Simulation summary

PBEsol predicts that Pb$_{3}$HfSn$_{2}$O$_{9}$ (Cmmm, no. 65) (6 GPa) has a reciprocal of the direction-averaged inverse hole effective mass of 0.542 m_e. SevenNet-l3i5 (machine-learned potential) gives Hg$_{4}$SeTe$_{3}$ (P3m1, no. 156) a V/N of 35.5 Å³/atom. LDA gives TaC (tantalum carbide) (R$\bar{3}$m, no. 166) a V/N of 13.1 Å³/atom. Experiment gives TaC (Fm-3m) a volume of 11.04 Å³/atom (diffraction). PBE+D3(BJ) predicts that WMoSSe3 (P3m1) (-3% biaxial strain in the (0001) plane) has an out-of-plane strain normal to (0001) of 1.187 %. RPBE gives Ge2InGa3S8 (C222) a DOS near E$_{F}$ (about ±0.4 eV) of 0.213 states/eV per atom. optB88-vdW gives TiVS$_{2}$Se$_{2}$ (P3m1, no. 156) a theoretical electronic band gap of 0.00 eV. MACE-MPA-0 (machine-learned potential) gives Ge$_{5}$Si$_{7}$ (Cm, no. 8) ((001)-plane biaxial strain: +1%) an E(ε) − E(0) of 1.726 meV/atom and a half-trace of the in-plane stress tensor (compression negative) of 1.277 GPa. PET-OMat-S (machine-learned potential) predicts that MgSiP$_{2}$ (magnesium silicon phosphide) (P3m1, no. 156) (same cell size and shape as MgSiAs$_{2}$) (remark: without LO-TO splitting) has an ω$_{max}$(Γ) of 465 cm-1.